| Crystal | Space group | Case | Method | Computed widest gap near the Fermi level [eV] | Computed gap between filled and empty levels [eV] | measured |
|---|---|---|---|---|---|---|
| CuInTe$_2$ | I-42d, #122 | - | hybrid DFT (HSE06) | 0.970 | 0.970 | band gap = 0.95 eV |
| InSiTe$_3$ | P-31m, #162 | substitutional Mo impurity at the In site, 1/6 substitution | r²SCAN+rVV10 | 0.479 | 0.479 | - |